Experimentally, ErBi (Fm-3m) has a formation enthalpy of -180 kJ/mol (powder, 300 K, direct isoperibolic reaction calorimetry). With revTPSS, we obtain for ErBi (Fm-3m) a formation energy of -0.9 eV per atom.

With r2SCAN meta-GGA, we obtain for Li₂Cd₂O₃ (C2/m) a formation energy of -1.5 eV per atom.

With r2SCAN meta-GGA, we obtain for ErFe₃Ge₂ (P6/mmm) a formation energy of -0.3 eV per atom.

With r2SCAN+rVV10, we obtain for SnSe₂S (P2₁/m) a formation energy of -0.2 eV per atom.

Calculations on Ba₃V₂O₃S₄ (P6₃) with r2SCAN meta-GGA yield a formation energy of -2.4 eV per atom.

With r2SCAN meta-GGA, we obtain for BaMgO₂ (P3₁21) a formation energy of -2.8 eV per atom.

Experiment gives Mg2SiO4 (forsterite, Pnma) a formation enthalpy of -520.4 kcal/mol (298 K). With HSE06 hybrid DFT, we obtain for Mg2SiO4 (Pbam) a formation energy of -2.8 eV per atom.

With r2SCAN meta-GGA, we obtain for Dy₆Mn₂₃ (Fm3̄m) a formation energy of -0.1 eV per atom.